Simulation summary

[PW91] HfSiC2 (P-4m2, no. 115), ε_biax = +0.75% in the (001) plane: volume = 13.4 Å³/atom
[DFT-PBEsol] CuIr (P4/mmm, no. 123): volume = 12.8 Å³/atom
[PET-OMAD-S (machine-learned potential)] LiIrGa2 (Fm-3m, no. 225), at p = 6 GPa: volume = 13.0 Å³/atom; vs experiment: LiIrGa2 (Fm-3m) at ambient pressure: volume = 13.53 Å³/atom (diffraction)
[DFT (LDA)] matlockite-type SrFCl: volume = 18.4 Å³/atom; vs experiment: volume = 19.74 Å³/atom (diffraction)
[DFT-r2SCAN] B2 ruthenium aluminide, at p = 10 GPa: volume = 12.7 Å³/atom; vs experiment: RuAl (Pm-3m) at ambient pressure: volume = 13.39 Å³/atom (diffraction)
[PW91] Heusler ZrCu2Al (Fm-3m, no. 225): volume = 15.3 Å³/atom
[PBEsol+D3(BJ)] Ca2ZnN2 (I4/mmm, no. 139): volume = 15.1 Å³/atom; vs experiment: volume = 16.26 Å³/atom (diffraction)
[PET-OMat-S (machine-learned potential)] HfVCSi (P4/mmm, no. 123): volume = 14.4 Å³/atom
[SevenNet-0 (machine-learned potential)] TiAgAl2 (I-4m2, no. 119): volume = 16.5 Å³/atom
[PET-MAD-S 1.6 (machine-learned potential)] WIrGe2 (Fm-3m): volume = 14.5 Å³/atom
[optB88-vdW] tetragonal diplatinum silicide, at p = 7.5 GPa: volume = 15.4 Å³/atom; vs experiment: Pt2Si (I4/mmm) at ambient pressure: volume = 15.49 Å³/atom (diffraction)
[PET-OMat-S (machine-learned potential)] B2 MgLa (Pm-3m), -1% uniaxial strain along [001]: volume = 31.2 Å³/atom; vs experiment: unstrained MgLa (Pm-3m): volume = 31.05 Å³/atom (diffraction)